{"compound": "OsGa3", "space_group": "P42/mnm, #136", "system": "(001) in-plane biaxial strain of +2.4%", "method": "GGA-PBEsol", "energy relative to the unstrained cell [meV/atom]": 13.21, "mean in-plane stress, positive in tension [GPa]": 4.813}
{"compound": "MoPt2", "space_group": "Immm, #71", "system": "uniaxial [100] strain of -1.5%", "method": "r2SCAN meta-GGA", "remark": "without LO-TO splitting", "highest zone-center phonon frequency [cm⁻¹]": 181}
{"compound": "Ga3NSb2", "space_group": "Pmm2", "system": "on the lattice of Ga3NAs2", "method": "r2SCAN meta-GGA", "calculated band gap [eV]": 0.00}
{"compound": "ordered Ga0.25Al0.75P0.5Sb0.5", "space_group": "Cm, #8", "method": "BEEF-vdW", "remark": "doubtful", "hole mass (harmonic mean over directions) [m_e]": 0.197}
{"compound": "IrAl4", "space_group": "R-3m, #166", "method": "PBEsol+SOC", "density of states within about 0.2 eV of the Fermi level [states/eV per atom]": 0.423}
{"compound": "delta-Al3Ni2", "space_group": "P-3m1, #164", "method": "PET-OMat-S (machine-learned potential)", "formation energy [eV per atom]": -0.61, "experimental value": "formation enthalpy -282.4 kJ/mol (hexagonal, 298 K)"}
{"compound": "TaIrAu", "space_group": "Imm2", "method": "GGA-PBEsol", "Poisson's ratio (Hill average)": 0.320, "longitudinal speed of sound in a polycrystal [km/s]": 4.488, "transverse speed of sound in a polycrystal [km/s]": 2.309, "elastic Debye temperature [K]": 306.0}
{"compound": "gallium arsenide", "space_group": "P42/mnm, #136", "system": "(001) in-plane biaxial strain of +3.6%", "method": "HSE06 hybrid DFT", "calculated smallest direct gap [eV]": 0.756, "energy relative to the unstrained cell [meV/atom]": 25.00, "mean in-plane stress, positive in tension [GPa]": 4.415, "experimental value": "unstrained GaAs (F-43m): band gap 1.43 eV (bulk)"}
{"compound": "NaS2F2", "space_group": "C2/m", "method": "HSE06 hybrid DFT", "bulk modulus [GPa]": 22}
{"compound": "Mg2LaZnP3", "space_group": "P63/mmc", "method": "optB86b-vdW", "remark": "doubtful: it includes the strain energy of another functional's geometry", "formation energy [eV per atom]": -0.87}
{"compound": "HfAuZn2", "space_group": "F-43m, #216", "system": "at the lattice parameters of HfPdZn2", "method": "rSCAN", "density of states within about 0.2 eV of the Fermi level [states/eV per atom]": 0.298, "mean Fermi velocity [10⁵ m/s]": 7.668}
{"compound": "Ca2Cl3F", "space_group": "Pmn21", "method": "WC", "volume [Å³ per atom]": 20.2}
{"compound": "AsNbO4", "space_group": "Cmc21, #36", "method": "HSE06 hybrid DFT", "density [g/cm³]": 4.903, "mean distance to the nearest neighbour [Å]": 1.860, "lattice constant a [Å]": 3.893, "lattice constant b [Å]": 14.35, "lattice constant c [Å]": 5.620, "mean distance from the As site to its 7 nearest neighbours [Å]": 2.444}
{"compound": "RbGaPH", "space_group": "P63mc, #186", "method": "r2SCAN meta-GGA", "lowest optical phonon at the zone centre (negative if imaginary) [cm⁻¹]": 59.51, "mean electronic relative permittivity": 5.800, "long-wavelength refractive index (mean over directions)": 2.408, "birefringence (extraordinary less ordinary index)": -0.488}
{"compound": "ordered Mg0.2Zn0.8O", "space_group": "I4/mmm, #139", "system": "(100) in-plane biaxial strain of -0.75%", "method": "r2SCAN meta-GGA", "energy relative to the unstrained cell [meV/atom]": 1.181, "mean in-plane stress, positive in tension [GPa]": -2.631}
{"compound": "ordered Mg0.25Hg0.25Zn0.5S", "space_group": "I-42m, #121", "method": "PET-OMat-S+D3(BJ) (machine-learned potential)", "lowest optical phonon at the zone centre (negative if imaginary) [cm⁻¹]": 50.43, "mean lattice thermal conductivity at 300 K [W/(m K)]": 3.675, "lattice thermal conductivity across the c axis at 300 K [W/(m K)]": 4.093, "lattice thermal conductivity along the c axis at 300 K [W/(m K)]": 2.839, "mean lattice thermal conductivity at 300 K with a single isotope of each element [W/(m K)]": 3.743}
{"compound": "orthorhombic PtSi", "space_group": "Pnma", "system": "+3% biaxial strain in the (100) plane", "method": "GGA-PBEsol", "density of states within about 0.2 eV of the Fermi level [states/eV per atom]": 0.266, "energy relative to the unstrained cell [meV/atom]": 25.18, "mean in-plane stress, positive in tension [GPa]": 8.618}
{"compound": "wurtzite GaP", "space_group": "P63mc", "system": "-1.5% biaxial strain in the (11-20) plane", "method": "DFT-LDA", "volume [Å³ per atom]": 19.7, "experimental value": "unstrained GaP (F-43m): volume 20.24 Å³/atom (diffraction)"}
{"compound": "Hg2Cd4SeTe5", "space_group": "P3m1, #156", "system": "at the lattice parameters of Hg2Zn4SeTe5", "method": "r2SCAN meta-GGA", "mean distance to the nearest neighbour [Å]": 2.669, "mean distance from the Cd site to its 4 nearest neighbours [Å]": 2.692}
{"compound": "Cu2AlBSe4", "space_group": "I-4, #82", "method": "GGA-PBEsol", "static dielectric constant": 10.7}
{"compound": "Cd3Sn3S4Se2", "space_group": "P3m1", "method": "r2SCAN meta-GGA", "elastic constant C44 [GPa]": 34.02, "Poisson's ratio (Hill average)": 0.309, "longitudinal speed of sound in a polycrystal [km/s]": 4.223, "transverse speed of sound in a polycrystal [km/s]": 2.220, "elastic Debye temperature [K]": 259.1}
{"compound": "ordered Rb0.75Na0.25HPo", "space_group": "Imm2, #44", "method": "r2SCAN meta-GGA", "remark": "doubtful: the gap is so narrow that the bands may be crossed or inverted", "calculated smallest direct gap [eV]": 0.289}
{"compound": "CdPt5As", "space_group": "P4/mmm, #123", "system": "at the lattice parameters of CdPt5P", "method": "GGA-PBEsol", "density of states within about 0.2 eV of the Fermi level [states/eV per atom]": 0.446}
{"compound": "ZnIn2SiN4", "space_group": "I-42m, #121", "method": "GGA-PBEsol", "remark": "without LO-TO splitting", "highest zone-center phonon frequency [cm⁻¹]": 762}